First-principles data

Calculations on Gd₂O₂(CN₂) in P3̄m1 with PBE yield a formation energy from the elements of -2.1 eV per atom.
Calculations on Cu3O4 in Fm-3m with r2SCAN yield a formation energy from the elements of -0.5 eV per atom.
With r2SCAN, we obtain for Ni₁₂Si₅ in I4/m a formation energy from the elements of -0.5 eV per atom.
With r2SCAN+U, we obtain for FeMoO₄ in I4̄m2 a formation energy from the elements of -1.8 eV per atom. In experiments on FeMoO4 (C2/m), the formation enthalpy is -1060 kJ/mol, or -1.831 eV/atom (298 K, Kubaschewski's thermochemical tables).
With r2SCAN, we obtain for ZrMnNi₂Sb₂ in I4̄2d a formation energy from the elements of -0.6 eV per atom.
With r2SCAN+rVV10, we obtain for rock-salt HgS in Fm-3m a formation energy from the elements of -0.1 eV per atom. Experimentally, HgS (cinnabar, P3121) has a formation enthalpy of -13.9 kcal/mol, or -0.301 eV/atom (298 K).
With r2SCAN, we obtain for ScTi₃Se₈ in P3̄m1 a formation energy from the elements of -1.3 eV per atom.
Calculations on TaBeB in P6̄m2 with r2SCAN yield a formation energy from the elements of -0.7 eV per atom.
Calculations on Rb₂NaRuBr₆ in P3̄m1 with r2SCAN yield a formation energy from the elements of -1.3 eV per atom.
With r2SCAN+rVV10, we obtain for Mg₇Bi₅ in R3̄m a formation energy from the elements of -0.3 eV per atom.
Calculations on ScVW₂B₆ in Amm2 with r2SCAN yield a formation energy from the elements of -0.7 eV per atom.
Calculations on pyrochlore Nd₂Zr₂O₇ with r2SCAN yield a formation energy from the elements of -3.7 eV per atom. In the lab, it shows a formation enthalpy of -4122 kJ/mol (298 K).